Compound	Symmetry	System	experimental value	Theory	Volume per atom [Å^3/atom]
monoclinic Sc₂O₃	-	at 3 GPa	Sc2O3 (Ia-3) at ambient pressure: volume = 11.96 Å³/atom (diffraction)	HSE	10.9
C₆N₁₂O₁₆	P2₁/c	-	volume = 12.14 Å³/atom (298 K, diffraction)	rVV10	11.6